DFT results

[EAM (force field)] TaNi5 (P-62m), -4.5% uniaxial strain along [0001], other dimensions held: lowest zone-center optical phonon frequency (negative if imaginary) = 150.7 1/cm
[LDA] β-WB: atomic volume = 10.1 Å³ per atom; vs lab value: WB (I41/amd): volume 10.27 Å³/atom (diffraction)
[r²SCAN] Ag2P2O7 (#12), [001], [010] shear strain component = +1.12%: ⟨d_NN⟩ = 1.637 Å, min. O–1NN distance = 1.510 Å, maximum first-shell O–neighbour separation r_max = 1.583 Å
[r²SCAN] V6Mo3AlZn2 (#71): bulk modulus K = 194 GPa
[LDA] TaCo2Ga (Fm-3m), -2.4% biaxial strain in the (001) plane: calculated energy gap = 0.00 eV
[HSE06] Ga4AlAsBi4 (R3m): mean density of states in a window of roughly ±0.2 eV centred on E_F = 0.040 states/eV per atom
[r2SCAN+D3(BJ)] InClBr2 (P1): unit cell dimension a = 6.588 Å, b lattice parameter = 6.654 Å, lattice constant c = 6.664 Å, theoretical density = 4.295 g/cm^3, ⟨d_NN⟩ = 2.613 Å
[HISS+SOC] TiIr2In (P4/mmm), on the lattice of ScIr2In: calculated energy gap = 0.00 eV
[r²SCAN] ZnY3N (#221): E_f = -0.95 eV atom⁻¹
[PBEsol] Cs2HgGeS4 (#5): E_f = -0.78 eV atom⁻¹
[HSE06] PtCoSi (P4/nmm): E_f = -0.43 eV atom⁻¹
[HSE06] Cs6H4IBr (C2/m): calculated energy gap = 3.71 eV